CLi2N2 (I4/mmm, No. 139), P = 6 GPa / DFT (PBEsol) / volume strain εV: -9.920 %
beta-SnTe / DFT (PBE) / volume per atom: 32.7 Å³/atom; vs measured: volume 31.11 Å³/atom (diffraction)